First-principles data

Crystal  Symmetry  System  Theory  Result  experiment
PdAuBi  P6₃/mmc  -  r2SCAN+rVV10  computed Eg 0.0 eV  -
Ru₂Si(013) surface  Pnma  -  r²SCAN  electron work function 4.8 eV  -
AlVO4  I-43d  -  r²SCAN  cell volume per atom 18 Å³/atom  -
MgAl2O4  I41/amd  -  r²SCAN  bulk modulus 204 GPa  MgAl2O4 (cubic spinel, Fd-3m): bulk modulus = 194 GPa (single crystal, high-pressure single-crystal XRD)
KYNb₂Cl₁₂  P4/mcc  -  DD-r2SCANH with spin-orbit coupling  computed Eg 3.6 eV  -
Hf₂Zr₂Pb₃B₃  P3m1  -  r²SCAN  computed Eg 0.0 eV  -
Fe8AuAl  R3m  (0001) surface  r²SCAN  r²SCAN ΔE_ads(F) -1.38 eV  -
La₂PtC  Cmcm  -  r²SCAN  magnetic moment 0.0 Bohr magnetons per atom  -
Ba2Ir5Ga2  R-3m  (10-11) surface  r²SCAN  electron work function 2.7 eV  -
LiSrAl₂N₃  C2/m  -  HSE06  computed Eg 4.2 eV  -
Sr₂YGa₂S₆F(211) surface  P4̄2₁m  -  r2SCAN+rVV10  specific surface energy 0.6 J/m²  -
V₃Mn₅Si₁₆  C2/m  -  r²SCAN  ΔEf -0.3 eV atom⁻¹  -